monoclinic Ag₂TeO₃ (space group P2₁/c) | r2SCAN | average volume per atom 15 Å3/atom [lab value: volume = 15.13 Å³/atom (diffraction)]
Sr2AuAl6Si4 (space group R-3m) | r2SCAN | average volume per atom 22 Å3/atom